rhombohedral CdSiCl$_6$ in R-3 by DFT (PBEsol) → volume 21.8 Å³/atom
tetragonal RbCsTe in P4/nmm, +3% biaxial strain parallel to (001) by PET-MAD-S 1.6 (machine-learned potential) → volume 57.5 Å³/atom
tetragonal CaGeN in P4/nmm by WC → volume 15.7 Å³/atom
orthorhombic SnNa$_2$GeTe$_4$ in Fmm2 by optB88-vdW → volume 37.5 Å³/atom
tetragonal AlNb$_2$Zr in P4/mmm by DFT (PBEsol) → volume 18.1 Å³/atom
WGe2 in I4/mmm by optB88-vdW → volume 15.5 Å³/atom
rhombohedral In$_4$CdP$_4$Se in R3m by MACE-MPA-0 (machine-learned potential) → volume 27.2 Å³/atom
HfZr2Ru3 in P4/mmm by MACE-MPA-0 (machine-learned potential) → volume 17.4 Å³/atom
rhombohedral InGeSb$_2$ in R-3m by AM05 → volume 25.9 Å³/atom
monoclinic ordered Sn$_{0.875}$Ge$_{0.125}$ in Cm, under 6 GPa by SOGGA → volume 29.5 Å³/atom
hexagonal Au$_2$Nb in P6/mmm by r2SCAN meta-GGA → volume 17.2 Å³/atom [measured: volume = 16.89 Å³/atom (diffraction)]
monoclinic GeIBr in C2/m by r2SCAN+rVV10 → volume 32.8 Å³/atom
VRu2Zn in P4/mmm, -0.5% uniaxial strain along [110] by r2SCAN meta-GGA → volume 13.3 Å³/atom
rhombohedral CuAuF$_6$ in R-3 by DFT (PBEsol) → volume 14.1 Å³/atom
monoclinic AlSr$_2$GeP in P2$_1$/m by PET-OMAD-S (machine-learned potential) → volume 26.1 Å³/atom
tetragonal Ru$_2$La$_2$GeSi in P4mm, under 4 GPa by HSE06 hybrid DFT → volume 20.7 Å³/atom